DFT results

[GGA-PBEsol] Fe2Ca3O5Br2 in I4/mmm, tetragonal: calculated bandgap energy = 0.00 eV
[SCAN] In4AuPd5 in P4/mmm, tetragonal, +3% biaxial strain in the (100) plane: DOS within ~0.2 eV of EF = 0.333 states/eV per atom
[SCAN] NiGa2P3 in Cm: DOS within ~0.4 eV of EF = 0.484 states/eV per atom
[r2SCAN+rVV10] MgIrRuFeC in Pmmm (remark: not the ground state): E_f = -0.03 eV/atom
[r²SCAN] Mn3B in Pnma, orthorhombic: net spin moment = 2.45 μ_B/atom
[r²SCAN] TaLi7O6 in R3, rhombohedral, +0.75% shear strain between [0001] and [11-20]: median optical excitation energy = 9.727 eV, strain-induced change in total energy = 0.154 meV per atom, shear stress τ = 0.601 GPa
[EAM (force field)] Al3Co2W3 in P-62m, hexagonal (remark: without LO-TO splitting): highest-frequency Γ mode without LO–TO splitting = 261 cm^-1
[CAM-B3LYP] Al2ScBN4 in R3m, rhombohedral: calculated bandgap energy = 7.40 eV
[GGA-PBEsol] NbLaBa2O6 in C2/m, monoclinic, +1.5% shear strain between [010] and [100]: calculated bandgap energy = 3.11 eV
[AM05] Pt3Ni in P4/mmm: DOS within ~0.2 eV of EF = 1.583 states/eV per atom, ⟨vF⟩ = 3.161 10⁵ m/s, spin polarisation in the vicinity of the Fermi level = -21.14 %, largest local magnetic moment (spin contribution) = 0.714 μ_B
[PET-OMat-S (machine-learned potential)] Rh5CrV2 in Cm, monoclinic: E_f = -0.28 eV/atom
[GGA-PBEsol] ZnIr3Mn2 in P4/mmm, tetragonal (remark: not the ground state): E_f = -0.17 eV/atom
[HSE] CoMnGe in P63/mmc, hexagonal, -0.75% uniaxial strain along [11-20]: calculated bandgap energy = 0.00 eV
[PBEsol+DMFT] CoNi2In in I-4m2: maximum long-time d-shell magnetic moment in the paramagnetic phase = 1.166 μ_B, instantaneous d-shell moment (maximum over sites) = 1.668 μ_B, quasiparticle mass renormalization = 3.086
[r²SCAN] AuSb4 in I41/a, tetragonal: DOS within ~0.2 eV of EF = 0.503 states/eV per atom
[LDA] TiTe2 in P63/mmc: V/N = 25.3 Å³ per atom; vs expt.: TiTe2 (P-3m1): volume = 26.76 Å³/atom (diffraction)
[r²SCAN] Mo2As3 in C2/m, -0.8% biaxial strain in the (001) plane: a = 13.30 angstrom, b = 3.248 angstrom, c-axis length = 9.656 angstrom, crystal density = 8.033 g/cm3, avg. NN distance rNN = 2.503 angstrom, distance from molybdenum to the closest atom in its first coordination shell = 2.500 angstrom; vs expt.: Mo2As3 (C2/m): b = 3.235, c = 9.643 Å (quoted from ICSD 43184, on the paper's own axes)
[SevenNet-l3i5 (machine-learned potential)] Sc2Al3SiGe in P-1, P-1 order with 0% unlike pairs: V/N = 17.6 Å³ per atom
[r²SCAN] TaCaBa2O6 in C2/m, monoclinic, +1% biaxial strain in the (001) plane, other dimensions held: DOS within ~0.2 eV of EF = 0.934 states/eV per atom, strain-induced change in total energy = 1.953 meV per atom, mean in-plane stress (negative in compression) = 2.419 GPa
[B3LYP] BiCd2PSe6 in Cmc21, orthorhombic: calculated min. direct gap = 1.900 eV
[SevenNet-l3i5 (machine-learned potential)] Cd3PbSe2S2 in P1, triclinic, P1 order with 68% unlike pairs: bulk modulus = 25 GPa
[rev-vdW-DF2] HgTe in P-3m1, trigonal: DOS within ~0.2 eV of EF = 0.116 states/eV per atom
[GGA-PBEsol] TiSn2Se6, sheet, +4% biaxial strain in its plane: DOS within ~0.2 eV of EF = 0.269 states/eV per atom, strain-induced change in total energy = 26.83 meV per atom, avg. in-plane σ2D (tension > 0) = 2.434 N/m
[r²SCAN] AgAu2Y3Cd2Mg in Amm2, orthorhombic, Amm2 order with 67% unlike pairs: V/N = 22.6 Å³ per atom
[GGA-PBEsol] CoFe2LaC in P4/mmm, tetragonal: softest optical mode frequency at q = 0 (negative if unstable) = 110.5 cm^-1
[vdW-DF3-opt1] Al2Ga2Te5Se in P1, triclinic (remark: doubtful: it includes the strain energy of another functional's geometry): E_f = -0.40 eV/atom
[r2SCAN+D3(BJ)] C8H4Cl2N2 in C2/c, monoclinic, at 4 GPa: calculated min. direct gap = 2.500 eV
[GW (G0W0 from HSE06)] chalcopyrite ZnGeAs2 in I-42d, tetragonal: calculated min. direct gap = 1.310 eV; vs expt.: band gap = 1.15 eV (chalcopyrite, 300 K)
[GGA-PBEsol] Co4NbB2 in Cmmm, orthorhombic, no spin: DOS within ~0.2 eV of EF = 1.256 states/eV per atom, ΔE vs. the FM-initialized calculation = 11.07 meV per Co atom
[PET-OMat-S (machine-learned potential)] Mn3Si in Pm-3n, cubic: bulk modulus = 199 GPa
[HSE] TaAg3S3Te in R3m, rhombohedral: calculated min. direct gap = 3.078 eV, orientationally averaged effective hole mass (harmonic average) = 0.684 mₑ
[HSE06+D3(BJ)] SnTaHfS6 in P3m1, trigonal (remark: doubtful: the run may have ended in a false, metastable or unconverged electronic or spin state): DOS within ~0.2 eV of EF = 0.133 states/eV per atom